Simulation summary

PBEsol+D3(BJ) run on Ca3Sn (space group P63/m) (remark: doubtful: it includes the strain energy of another functional's geometry) finished: formation energy = -0.55 eV per atom
HSE06 run on Y2O3 (space group R-3c) finished: formation energy = -3.69 eV per atom; vs measured: Y2O3 (C): formation enthalpy = -1905.3 kJ/mol, or -3.9494 eV/atom (298 K)
vdW-DF-C09 run on Ti2ZrMoSe8 (space group C2/m) (remark: doubtful: it includes the strain energy of another functional's geometry) finished: formation energy = -1.04 eV per atom
RPA@r2SCAN run on Hf5ZrS3 (space group R3) finished: formation energy = -1.15 eV per atom
HSE06 run on Pd8Bi3P (space group Cm) finished: formation energy = -0.48 eV per atom
r2SCAN+D3(BJ) run on TlCl3 (space group C2/m) finished: formation energy = -0.91 eV per atom; vs measured: formation enthalpy = -315 kJ/mol (monoclinic, 298 K)
r2SCAN run on Hf5Zr2N2 (space group C2/m) finished: formation energy = -0.84 eV per atom
r2SCAN+rVV10 run on Sn5Ge3O8 (space group Pmm2), two-dimensional crystal, 1 monolayer finished: formation energy = -1.28 eV per atom
r2SCAN+SOC run on Zr2AuZn (space group P4/mmm) finished: formation energy = -0.42 eV per atom
PBEsol run on Co5Al3Ga3 (space group Imm2) finished: formation energy = -0.46 eV per atom
WC run on ZrTaNi4 (space group F-43m) (remark: doubtful: it includes the strain energy of another functional's geometry) finished: formation energy = -0.32 eV per atom
vdW-DF-C09 run on CaGe2O5 (space group Pbam) (remark: doubtful: it includes the strain energy of another functional's geometry) finished: formation energy = -2.24 eV per atom
rev-vdW-DF2 run on Ge2SSe (space group Pmc21) finished: formation energy = -0.32 eV per atom
PET-OMat-S (machine-learned potential) run on Ag2AlGaTe4 (space group Pc) finished: formation energy = -0.27 eV per atom
r2SCAN+D3(BJ) run on Ca4Ag2Ga (space group R-3m) finished: formation energy = -0.29 eV per atom
r2SCAN+SOC run on Sc2Ru3Al (space group Cmmm) (remark: doubtful: it includes the strain energy of another functional's geometry) finished: formation energy = -0.61 eV per atom
PBEsol run on Ca6HfSe2S6 (space group Fm-3m) finished: formation energy = -2.03 eV per atom
MACE-MPA-0 (machine-learned potential) run on Ba3SrNb2O9 (space group P-3m1) finished: formation energy = -2.98 eV per atom
r2SCAN+SOC run on Ta2NbP3 (space group R32) (remark: doubtful: it includes the strain energy of another functional's geometry) finished: formation energy = -1.05 eV per atom
MACE-MPA-0 (machine-learned potential) run on ZrTi3V2C6 (space group C2/m) finished: formation energy = -0.69 eV per atom
rSCAN run on GaFe3N4 (space group P-43m) (remark: doubtful: it includes the strain energy of another functional's geometry) finished: formation energy = 0.07 eV per atom
PBEsol run on Ga7Te10 (space group R32) finished: formation energy = -0.29 eV per atom; vs measured: formation enthalpy = -958 kJ/mol, or -0.584 eV per atom (relying on a tabulated enthalpy of Ga₂Te₃, at 298 K, by the electromotive force method)
r2SCAN run on TaRuFeAl (space group F-43m) finished: formation energy = -0.53 eV per atom
rev-vdW-DF2 run on Nb2O5 (space group P21/m) finished: formation energy = -2.81 eV per atom; vs measured: Nb2O5 (phase not stated): formation enthalpy = -463.2 kcal/mol (298 K)
r2SCAN+D3(BJ) run on Ti4C2O (space group C2/m) finished: formation energy = -1.47 eV per atom
HSE06 run on LiFeSn2O6 (space group C2/c) (remark: not the ground state) finished: formation energy = -1.66 eV per atom
r2SCAN+rVV10 run on AsTeS2 (space group P1) (remark: doubtful: it includes the strain energy of another functional's geometry) finished: formation energy = -0.09 eV per atom
r2SCAN run on Mo8Co3Ir5 (space group Fmm2) finished: formation energy = -0.14 eV per atom
LDA run on Co3NiSe4S4 (space group C2/m) (remark: doubtful: it includes the strain energy of another functional's geometry) finished: formation energy = -0.49 eV per atom
HSE06 run on Ga2BP3 (space group P3m1) finished: formation energy = -0.26 eV per atom
SevenNet-0+D3(BJ) (machine-learned potential) run on Sn4PtS10 (space group C2/m), two-dimensional crystal, 1 monolayer finished: formation energy = -0.43 eV per atom
PET-MAD-S 1.6 (machine-learned potential) run on Ta3NbN5 (space group Cm) finished: formation energy = -1.28 eV per atom